Simulation summary

When CdPbSn2S4 (Cmmm) is calculated with PBEsol, the Voigt–Reuss–Hill shear modulus is 26.24 GPa, the VRH-averaged elastic modulus E is 69.42 GPa, the ν_VRH is 0.323, the polycrystalline longitudinal sound velocity is 4.029 km/s, the shear sound speed (polycrystalline) is 2.060 km/s and the Debye temperature from elastic wave velocities is 241.6 K.
When SnGa5Sr5 (P-6m2) is calculated with MS-PBEl (remark: doubtful: it includes the strain energy of another functional's geometry), the ΔEf is -0.48 eV/atom.
When SnInAu6 (Cmmm) is calculated with rSCAN, the DOS within ~0.2 eV of EF is 0.346 states/eV per atom.
When VCsBr6 (F-43m) is calculated with HSEsol, the calculated smallest valence-to-conduction band gap at the same k-point is 1.437 eV and the median photon energy of the optical transitions is 3.792 eV.
We ran r2SCAN on NpB2C (R-3m) and found that its DOS within ~0.4 eV of EF is 0.532 states/eV per atom, its DOS spin polarization near EF is 58.28 % and its largest single-site spin moment (m_max) is 3.356 μB. Experimentally, it has an ordered moment of 1.05 μB (for Np, 4 K, 237Np Mössbauer spectroscopy).
We ran r2SCAN on Ni3Nb (P2_1/m) and found that its volume is 12.0 A^3/atom. Experimentally, Ni3Nb (Pmmn) has a volume of 12.32 Å³/atom (diffraction).
We ran AM05 on Y2Sn3 (Cmcm) (remark: doubtful: it includes the strain energy of another functional's geometry) and found that its ΔEf is -0.53 eV/atom.
We ran HSE06 on MgMnSe2 (P4/mmm) (at 10 GPa) (remark: not the ground state) and found that its total magnetic moment per atom is 1.25 μB/atom.
When NbAg3S3Se (R3m) is calculated with LDA, the directionally averaged hole effective mass (harmonic mean) is 0.627 m_0.
We ran PBEsol on WAlN3 (Pmc2_1) (remark: without LO-TO splitting) and found that its highest Γ-point phonon frequency is 890 cm-1.
We ran HLE17 on MnBeTe2 (I-42d) and found that its effective mass of electrons is 2.28 m_0.
We ran PBEsol+DMFT on BaMn2Ge2 (I4/mmm) (+2% biaxial strain in the (001) plane) and found that its calculated energy band gap is 0.00 eV.
When Nb2TiSi2 (P4/mbm) (-1.5% (001) biaxial strain) is calculated with r2SCAN, the relative change in the (001) interplanar spacing is 1.086 %.
We ran PBEsol on CaSiH6 (R-3) and found that its effective mass of electrons is 0.39 m_0.
When ZnBaNaSb (F-43m) is calculated with HSE06, the bulk modulus K is 25 GPa.
When CdHg2S2Se (R3m) is calculated with PBEsol (remark: without LO-TO splitting), the highest Γ-point phonon frequency is 281 cm-1.